{"formula": "NaLiFeF4", "sg": "Imma", "xc": "PBE+U", "lattice parameter a [Å]": 6.370, "b lattice parameter [Å]": 6.512, "length of lattice vector c [Å]": 8.737}
{"formula": "Ba2PbHf3O9", "sg": "P4/mmm", "xc": "PBE", "lattice parameter a [Å]": 4.186, "length of lattice vector c [Å]": 12.55, "density [g/cc]": 8.769, "mean nearest-neighbour distance [Å]": 2.260, "min. Pb–1NN distance [Å]": 2.943, "longest Pb bond length in the first coordination shell [Å]": 2.960}
{"formula": "rhombohedral LiNaNbS₆Sb", "sg": "R3", "case": "uniaxial [0001] strain of +4.5%", "xc": "PBE", "lattice parameter a [Å]": 6.354, "length of lattice vector c [Å]": 22.73, "density [g/cc]": 2.739, "mean nearest-neighbour distance [Å]": 2.498, "min. S–1NN distance [Å]": 2.361, "longest S bond length in the first coordination shell [Å]": 3.081}
{"formula": "tetragonal sodium iron arsenide (NaFeAs)", "sg": "P4/nmm", "case": "-2.4% equibiaxial strain in (001)", "xc": "PBEsol", "lattice parameter a [Å]": 3.775, "length of lattice vector c [Å]": 7.025, "density [g/cc]": 5.102, "mean nearest-neighbour distance [Å]": 2.502, "min. Fe–1NN distance [Å]": 2.302, "longest Fe bond length in the first coordination shell [Å]": 2.302, "lab value": "unstrained NaFeAs (P4/nmm): a = 3.955, c = 7.052 Å (298 K, powder X-ray diffraction)"}
{"formula": "ZnO", "sg": "F-43m", "xc": "PBE+D3(BJ)", "lattice parameter a [Å]": 4.584, "density [g/cc]": 5.612, "mean nearest-neighbour distance [Å]": 1.985, "minimum pair distance r_min around Zn sites [Å]": 1.985, "lab value": "a = 4.47 Å (zinc-blende); ZnO (zincite, P63mc): density = 5.61 g/cm³"}
{"formula": "NiTiCl6", "sg": "R3", "case": "+1.5% biaxial strain in the (0001) plane", "xc": "rev-vdW-DF2", "lattice parameter a [Å]": 6.070, "length of lattice vector c [Å]": 17.00, "density [g/cc]": 2.932, "mean nearest-neighbour distance [Å]": 2.359, "min. Ti–1NN distance [Å]": 2.355, "longest Ti bond length in the first coordination shell [Å]": 2.357}
{"formula": "α-silicon nitride", "case": "+1% equibiaxial strain in (0001)", "xc": "PBEsol", "lattice parameter a [Å]": 7.851, "length of lattice vector c [Å]": 5.603, "density [g/cc]": 3.115, "mean nearest-neighbour distance [Å]": 1.738, "min. N–1NN distance [Å]": 1.731, "longest N bond length in the first coordination shell [Å]": 1.758, "lab value": "unstrained Si3N4 (α, P31c): density = 3.2 g/cm³ (300 K); unstrained Si3N4 (α, hexagonal, P31c): a = 7.8 Å"}
{"formula": "tetragonal magnesium metagermanate (MgGeO₃)", "sg": "P4mm", "case": "at a pressure of 0.5 GPa", "xc": "PBE+D3(BJ)", "lattice parameter a [Å]": 3.489, "length of lattice vector c [Å]": 4.660, "density [g/cc]": 4.242, "mean nearest-neighbour distance [Å]": 1.865, "min. Mg–1NN distance [Å]": 2.082, "longest Mg bond length in the first coordination shell [Å]": 2.082, "lab value": "MgGeO3 (ilmenite, R-3) at ambient pressure: density = 4.97 g/cm³"}
{"formula": "hexagonal LiSnSr", "sg": "P6₃/mmc", "case": "+0.5% equibiaxial strain in (0001)", "xc": "PBEsol", "lattice parameter a [Å]": 5.089, "length of lattice vector c [Å]": 14.77, "density [g/cc]": 4.278, "mean nearest-neighbour distance [Å]": 3.101, "min. Li–1NN distance [Å]": 2.948, "longest Li bond length in the first coordination shell [Å]": 2.948}
{"formula": "tetragonal CSW₄", "sg": "I4̄m2", "xc": "PBE", "lattice parameter a [Å]": 4.566, "length of lattice vector c [Å]": 8.118, "density [g/cc]": 15.29, "mean nearest-neighbour distance [Å]": 2.201}
{"formula": "tetragonal FeMnNi₅Pd", "sg": "P4/mmm", "case": "-0.75% equibiaxial strain in (001)", "xc": "PBEsol", "lattice parameter a [Å]": 3.551, "length of lattice vector c [Å]": 7.145, "density [g/cc]": 9.412, "mean nearest-neighbour distance [Å]": 2.493, "min. Mn–1NN distance [Å]": 2.487, "longest Mn bond length in the first coordination shell [Å]": 2.511}
{"formula": "orthorhombic F₂OSr₂", "sg": "Cmmm", "xc": "r2SCAN", "lattice parameter a [Å]": 3.909, "b lattice parameter [Å]": 13.48, "length of lattice vector c [Å]": 3.217, "density [g/cc]": 4.490, "mean nearest-neighbour distance [Å]": 2.470}